{"formula": "Li4Ca3Sn2N6", "sg": "C2/m", "xc": "r²SCAN", "energy above hull (E_hull) [meV per atom]": 23, "atomization energy per atom [eV atom⁻¹]": 3.78, "theoretical density [g/cm3]": 3.85, "spin-orbit-corrected formation energy per atom [eV atom⁻¹]": -0.592}
{"formula": "alpha-quartz-type AlPO4", "xc": "r²SCAN", "mean Al Bader volume [Å^3]": 3.5, "mean P Bader volume [Å^3]": 2.6, "mean O Bader volume [Å^3]": 17.9}
{"formula": "MgPd2In", "sg": "Cmcm", "xc": "r²SCAN", "real part of the dielectric function at 633 nm": -8.2, "imaginary permittivity ε″ at 633 nm": 4.4}
{"formula": "BiNi2InO6", "sg": "R3", "xc": "r2SCAN+U", "elastic constant C11 [GPa]": 283, "elastic constant C12 [GPa]": 136, "elastic constant C13 [GPa]": 112, "elastic constant C33 [GPa]": 219, "elastic constant C44 [GPa]": 79.4, "elastic constant C14 [GPa]": -0.9}
{"formula": "K6CdTe4", "sg": "P63mc", "measured": "band gap 2.51 eV (powder, optical)", "xc": "r2SCAN+rVV10", "calculated Eg (direct) [eV]": 1.91, "calculated E_gap with SO coupling [eV]": 1.76}
{"formula": "La3Pt3Si7", "sg": "Amm2", "xc": "r²SCAN", "formation energy per atom [eV atom⁻¹]": -1.01}
{"formula": "Sc3PdC4", "sg": "Immm", "xc": "r²SCAN", "average net Bader charge per Sc atom [e]": 1.68, "average net Bader charge per Pd atom [e]": -0.24, "average net Bader charge per C atom [e]": -1.20}
{"formula": "Sc4IrCu3", "sg": "P4/mmm", "xc": "r²SCAN", "volume-normalized absorption cross section of a small nanosphere in water (400–700 nm) [μm²/μm³]": 23, "volume-normalized absorption cross section of a small nanosphere in water (700–1350 nm) [μm²/μm³]": 9.2}
{"formula": "Cr2AlB2 MAB phase", "xc": "r²SCAN", "bulk modulus [GPa]": 207}
{"formula": "Na2LiScCl6", "sg": "R3", "xc": "r²SCAN", "Sc quadrupolar coupling constant CQ (absolute value) [MHz]": 0.262, "highest Sc NQR frequency [MHz]": 0.056}
{"formula": "MgAl2S4", "sg": "I-4", "xc": "r²SCAN", "Mg-site Vzz [×10²¹ V/m²]": 0.81, "(Vxx − Vyy)/Vzz at the Mg site": 0.00, "Mg quadrupolar coupling constant CQ (absolute value) [MHz]": 3.88, "highest Mg NQR frequency [MHz]": 1.16, "S-site Vzz [×10²¹ V/m²]": -6.69, "(Vxx − Vyy)/Vzz at the S site": 0.75}
{"formula": "Li4YNp3Se8", "sg": "R-3m", "xc": "r²SCAN", "energy above hull (E_hull) [meV per atom]": 11, "atomization energy per atom [eV atom⁻¹]": 4.54, "theoretical density [g/cm3]": 6.22, "spin-orbit-corrected formation energy per atom [eV atom⁻¹]": -1.764}